Comparing methods with experiment: volume

Ca5VN5 (Pbcm): calculated: r2SCAN meta-GGA 15.26 Å³/atom | measured: 15.46 Å³/atom (295 K, diffraction)
C4H6N4O7 (P-1): calculated: r2SCAN+rVV10 9.14 Å³/atom | measured: 9.57 Å³/atom (100 K, diffraction)
beta-MnO2 (P42/mnm): calculated: the RPA on the volume (on r2SCAN's orbitals) 9.31 Å³/atom; HSE06 hybrid DFT 9.085 Å³/atom; r2SCAN meta-GGA 9.16 Å³/atom; SevenNet-l3i5 (machine-learned potential) 9.728 Å³/atom; DFT-LDA 8.781 Å³/atom | measured: 9.24 Å³/atom (diffraction); 9.30 Å³/atom (diffraction)
NdFeSi2 (Cmcm): calculated: r2SCAN meta-GGA 17.74 Å³/atom | measured: 17.18 Å³/atom (diffraction)